Calculated properties

Crystal; Space group; Case; Functional; Calculated band gap [eV]; experimental value
HgMnS2; R3m; -; HSE06; 1.6; -
tin germanide (Sn16Ge); Fd-3m; NM calculation; r2SCAN; 0.7; -
palladium vanadium oxide (Pd2VO6); P42/mnm; -; HSE06; 1.2; -
GeS2; Cmcm; -; HSE06; 0.0; GeS2 (amorphous, glass): optical gap 3.2 eV (approximate)
BaCsF22H6NSi2; P1; -; r2SCAN; 4.6; -
AgLiN2S2Zr2; Pm; -; HSE06; 2.1; -
palladium gallium oxide (PdGa4O8); C2/m; -; r2SCAN; 1.7; -
gallium telluride (Ga2Te5); I4/m; -; GW (G0W0 from HSE06); 1.7; Ga2Te5 (I4/m): smallest direct gap 1.36 eV (film, optical absorption corrected for scattering)